Computed values

Task: estimate the GGA-PBEsol result for Rb2NbVS4 [P-6m2].
Answer: V/N 19.7 Å3/atom

Q: What does r²SCAN give for OsBi6O12 [R-3] (at 4 GPa)?
A: The V/N is 14.5 Å3/atom.

Task: estimate the GGA-PBEsol result for AgCNSe [Pnnm].
Answer: V/N 21.8 Å3/atom

Task: estimate the HSE06+D3 result for C7H4Br2O [P21/m] (+3% biaxial strain in the (010) plane).
Answer: V/N 13.9 Å3/atom
In experiments on unstrained C7H4Br2O (P21/m), the volume is 12.96 Å³/atom (123 K, diffraction).

Task: estimate the GGA-PBEsol result for L10 MnGa (+2% uniaxial strain along [110]) (remark: not the ground state).
Answer: V/N 12.7 Å3/atom

Q: What does GGA-PBEsol give for ReSnTeS2Se [Cm] (-3% biaxial strain in the (010) plane)?
A: The V/N is 22.1 Å3/atom.

Q: What does r²SCAN give for SrZnBiF [P4/nmm] (+1% biaxial strain in the (001) plane)?
A: The V/N is 23.0 Å3/atom.

Q: What does HSE give for CsYS2 [R-3m]?
A: The V/N is 29.0 Å3/atom.